Within PBEsol, GaN: GaN with 2 C and 1 Si added, and 1 Ga and 1 N removed, in charge state +2, structure 6fc469 is found to have an energy change from the start of -1.40 eV.

TiNbPt8 in P4/m was studied in r2SCAN meta-GGA, where its density equals 18.33 g cm⁻³, its decomposition energy ΔEd (compound minus competing phases) equals 89 meV atom⁻¹, its cohesive energy Ec equals 6.26 eV/atom and its DOS at EF equals 1.18 per eV per atom.

Within r2SCAN meta-GGA, orthorhombic GdLu2Cd3 in Cmcm is found to have a net magnetization of 1.4 μB/atom.

defect chalcopyrite CdGa2Se4 in I-4 was studied in HSE06+D3, where its volume equals 25 Å³ per atom. As measured, it has a volume of 25.28 Å³/atom (diffraction).

monoclinic AgOF in P21/c was studied in r²SCAN+D4, where its calculated band gap equals 0.1 eV.

the NV⁻ colour centre in diamond strained by (+0.1, +0.1, 0)% with one back-position Si atom, 0.5% carbon-13 and 6% silicon-29 was studied in PBE (216 sites) and PyCCE, where its ¹³C Fermi contact term at C1 equals 129 MHz, its nuclear-spin memory qubits per defect center equals 0.228, its FID time T2* equals 3.81 µs and its transverse relaxation time T2 equals 1.93 ms.

a cubic PdTl2(110) slab in Fm-3m was studied in r²SCAN+rVV10, where its surface energy per unit area equals 0.8 J/m^2.

Within r2SCAN meta-GGA, orthorhombic BaPd2Ge in Pmmn is found to have a formation energy from the elements of -0.7 eV/atom.

Within r2SCAN meta-GGA, tetragonal CuZnS2 in I-42d is found to have a net magnetization of 0.0 μB/atom.

Within r²SCAN+rVV10, tetragonal CaCoSi in P4/nmm is found to have a volume of 18 Å³ per atom.

orthorhombic Li4Re4O7SeF14 in Pma2 (NSP calculation) was studied in r²SCAN+rVV10, where its formation energy from the elements equals -2.3 eV/atom.

SrSnO3 in Imma was studied in r²SCAN+rVV10, averaged at 300 K, where its direction-averaged hole mass equals 1.77 m₀.